Computed values

MnSnSb₂O₈ (space group No. 65), neutral Mn_Sb, 24-atom cell, from the pure elements by r2SCAN+rVV10 (remark: not the ground state) → formation enthalpy -1.42 eV
fergusonite LaNbO4 (space group C2/c), Mo substituting for La, 1 in 4 by MVS → computed widest DOS gap near the Fermi level EF 2.036 eV, computed highest occupied to lowest unoccupied eigenvalue gap 1.657 eV; vs experiment: undoped LaNbO4 (monoclinic fergusonite, C2/c): band gap 4.35 eV (powder, UV-vis diffuse reflectance)
Ti₂NbAl₉ (space group No. 71), neutral V_Al (site 3 of 4), 36-atom cell, from the pure elements by PBEsol → formation enthalpy 2.77 eV
Au₂Zn₂In (space group No. 127), neutral V_In, 30-atom cell by PBEsol → average DOS within approximately ±0.4 eV of the Fermi level 0.294 states/eV per atom
V₃Cr₄ (space group No. 160) by HSE06 → computed VBM–CBM gap 0.00 eV
PtSn₄ (101) (space group No. 125), 8.5 Å film by PBEsol → average DOS within approximately ±0.2 eV of the Fermi level 0.392 states/eV per atom
KInCl₃ (space group No. 148) by MACE-MPA-0 (machine-learned potential) → heat of formation -1.54 eV/atom
Y₅Ga₂Ge₂ (space group No. 8) by N12 (remark: doubtful: it includes the strain energy of another functional's geometry) → energy of mixing ΔE_mix (reference states: Y₅Ga₄ and Y₅Ge₄, both in space group C2/m) -22.19 meV atom⁻¹
CuAgGa₄As₂Te₄ (space group No. 21) by optPBE-vdW → G_VRH 21.37 GPa, aggregate Young's modulus Y (VRH) 55.61 GPa, highest Gamma-point phonon wavenumber of the calculated cell 231.3 cm⁻¹, Voigt-Reuss-Hill Poisson ratio ν_VRH 0.301, vL (polycrystal) 3.714 km/s, polycrystalline shear wave velocity 1.982 km/s
Mg6VFeO8 (space group P4/mmm) by optB86b-vdW → average DOS within approximately ±0.4 eV of the Fermi level 0.301 states/eV per atom, electron spin polarization in an energy window around EF -14.90 %, highest spin moment of any atom 3.332 μB
Ni₂CuSn₄ (101̄1) (space group No. 166), 10.7 Å film by LDA → average DOS within approximately ±0.2 eV of the Fermi level 0.406 states/eV per atom
Sc₃Cu₂Al (space group No. 123), neutral Al_Cu, 24-atom cell, from the pure elements by rev-vdW-DF2 (remark: doubtful: it includes the strain energy of another functional's geometry) → formation enthalpy -0.21 eV
Zn₂NBr (100) (space group No. 33), 12.4 Å film by vdW-DF-cx → valence band maximum below the vacuum level 5.59 eV
Ca₃SbBr₃ (space group No. 221), Si_Sb, 1 in 4 by PBEsol (remark: doubtful: the moment doesn't fit the electron count, so bands are partly filled on this k-mesh) → net μ_spin per cell 0.778 μB, highest spin moment of any atom 0.272 μB
ordered Hf₂.₅Zr₀.₅N₂O₃ (space group No. 8), neutral V_Hf (site 4 of 5), 32-atom cell by optB86b-vdW → net μ_spin per cell 2 μB
Sc2RhIn8 (space group P4/mmm), neutral In vacancy (site 3 of 3), 33-atom cell, from the pure elements by MS-B86bl (remark: doubtful: it includes the strain energy of another functional's geometry) → formation enthalpy 1.16 eV
MgSc₂MnO₆ (112̄0) (space group No. 148), 10.5 Å film by HSEsol → highest spin moment of any atom 2.727 μB
ordered CaMg₀.₅Zn₀.₅Bi₂ (space group No. 119), neutral Zn_Bi (4-fold site), 32-atom cell, from the pure elements by SevenNet-l3i5 (machine-learned potential) → formation enthalpy 0.59 eV
CaAl₂Te₄ (100) (space group No. 97), 16.0 Å film by HSE06 → computed VBM–CBM gap 2.39 eV
wurtzite indium arsenide, Ge_In, 1 in 18 by HSE06 (remark: doubtful) → ΔE_sub 1.52 eV
Yb₃AuIn₃Ge₂ (101̄0) (space group No. 189), 12.6 Å film by GAM (remark: doubtful: it includes the strain energy of another functional's geometry) → surface energy σ 0.65 J/m2
ordered In₂.₅Ga₀.₅N₂As (space group No. 1), P_As (next to 1 Ga and 3 In), 1 in 4 by PBEsol → average DOS within approximately ±0.4 eV of the Fermi level 0.071 states/eV per atom
YGeS (space group No. 129) by PBEsol → B0 88 GPa
In₅Al₂SiSb₆ (space group No. 1), far pair by r2SCAN → unit-cell parameter a 7.813 Å, lattice constant b 7.788 Å, c-axis lattice parameter 16.14 Å, shortest Si–Si distance 7.675 Å